Simulation summary

Compound, Space group, System, Theory, Remark, Result, experimental value
LiNbO3-type zinc metagermanate, "R3c, No. 161", "Zn-site Zr, substitution level 1/8", r2SCAN, -, cell parameter a 5.053 Å; lattice constant c 14.36 Å; average of the 3 shortest interatomic distances from the doping site 2.038 Å; volumetric strain based on volume per atom 11.63 %, -
MnWO4, Cmcm, -, r2SCAN, not the ground state, largest atomic spin magnetic moment 4.322 Bohr magnetons, "MnWO4 (P2/c): ordered moment = 4.6 μB (for Mn, at a low temperature, by neutron powder diffraction, on a polycrystal)"
Mg2Pd3Zn4, C2/m, -, PBEsol, without LO-TO splitting, maximum zone-center phonon frequency (no LO-TO splitting) 293 cm^-1, -
YHf2Zn6, "P6/mmm, No. 191", "neutral Zn antisite on the Hf site, 27 atoms per supercell", mBEEF, "doubtful: the average over energy may be far from the value at the Fermi level itself, and can even change the other way", electronic DOS in a window of about ±0.4 eV centered on the Fermi energy 0.557 states/eV per atom, -
MgYAlGe2, "P3m1, No. 156", -, r2SCAN, -, cell parameter a 4.264 Å; lattice constant c 6.912 Å, -
Ba2SrTeO6, R-3, -, PBE0, -, theoretical maximum bandgap in the neighbourhood of the Fermi energy 6.014 eV; theoretical highest occupied to lowest unoccupied eigenvalue gap 6.014 eV, -
In4S3Se2Te, "Cm, No. 8", "Se-site As (site 1 of 2), substitution level 1/6", HSE06+D3(BJ), doubtful: it includes the strain energy of another functional's geometry, ΔE_sub 1.94 eV, -
MgCuP(110) surface, "F-43m, No. 216", film thickness 8.2 Å, LDA, doubtful: it includes the strain energy of another functional's geometry, γ_surf 0.87 J m⁻², -